When GaN (F-43m) is measured, the Knoop hardness is 1830 kgf/mm² (zincblende). When GaN (F-43m) is measured, the Young's modulus is 293 GPa (film, Berkovich nanoindentation). When GaN (P63mc) is measured, the shear modulus is 123 GPa (isotropic average of measured elastic constants) and the Poisson's ratio is 0.183 (298 K). When zinc-blende GaN in F-43m is calculated with r2SCAN meta-GGA, the GH is 111.8 GPa, the Young's modulus (Voigt–Reuss–Hill average) is 281.5 GPa, the energy difference ΔE with respect to the wurtzite phase is 6.63 meV per atom, the Poisson's ratio νH in the Hill approximation is 0.259 and the estimated Vickers hardness (empirical correlation) is 16.88 GPa.